Simulation summary

YSc4N5 (I4/m) by PET-MAD-S 1.6 (machine-learned potential) → volume 12.0 Å3/atom
InGaP2 (Pmc2_1) by GFN1-xTB (tight binding) → volume 24.1 Å3/atom
L12 WCo3 by GGA-PBE → volume 11.6 Å3/atom [lab value: WCo3 (P63/mmc): volume = 11.69 Å³/atom (diffraction)]
GeSi3 (P2/m) by PET-OMAD-S (machine-learned potential) → volume 20.6 Å3/atom
YLu3O6 (Cm) by MACE-MPA-0 (machine-learned potential) → volume 13.0 Å3/atom
MgSnO3 (R32) by r2SCAN+D3(BJ) → volume 11.1 Å3/atom
Sc2Ge2Se5 (P-3m1) by LDA → volume 22.2 Å3/atom
HfVPd2Ni4Ge4 (I4mm) by SevenNet-l3i5 (machine-learned potential) → volume 14.1 Å3/atom
Zn4Te3S (P-43m) by GGA-PBE → volume 26.7 Å3/atom
TaNO (C2/m) by GGA-PBEsol → volume 13.4 Å3/atom [lab value: volume = 13.51 Å³/atom (diffraction)]
Na3Li5O4 (P-43m) by GGA-PBEsol → volume 10.5 Å3/atom
Mg3NiO4 (Pm-3m) by GGA-PBE (remark: not the ground state) → volume 9.4 Å3/atom